Calculated properties

Q: What does PET-OMat-S (machine-learned potential) give for RuCuAl (space group I4mm) (remark: without LO-TO splitting)?
A: The top zone-centre optical mode is 295 1/cm.

Q: What does DFT-LDA give for fluorite-type PtAl$_{2}$ (3 GPa) (remark: without LO-TO splitting)?
A: The top zone-centre optical mode is 313 1/cm.

Q: What does DFT (PBEsol) give for rock-salt CaSe (space group Fm-3m) (at 4 GPa)?
A: The CBM effective mass is 0.34 m0.

Task: estimate the r2SCAN meta-GGA result for CsCl-type MgRh (space group Pm$\bar{3}$m).
Answer: average volume per atom 14.7 Å³/atom
As measured, MgRh (Pm-3m) has a volume of 14.88 Å³/atom (diffraction).

Task: estimate the DFT (PBEsol) result for Sc$_{2}$GaAlN$_{4}$ (space group R3m).
Answer: Debye temperature from elastic constants 816.4 K

Q: What does DFT (PBE) give for SiSn (space group Imm2)?
A: The formation enthalpy is 0.23 eV/atom.

Task: estimate the GFN1-xTB (tight binding) result for CuBr (space group P6$_{3}$mc) (in the unit cell of CuCl).
Answer: CBM effective mass 0.24 m0
In the lab, unstrained CuBr (F-43m) shows an electron mass of 0.21 m_e (quoted handbook value).

Q: What does PET-OMAD-S (machine-learned potential) give for WC-type NbN (space group P-6m2) (+2% biaxial strain in the (11-20) plane)?
A: The lowest optical-branch frequency at the BZ center (negative for an imaginary mode) is 471.1 1/cm.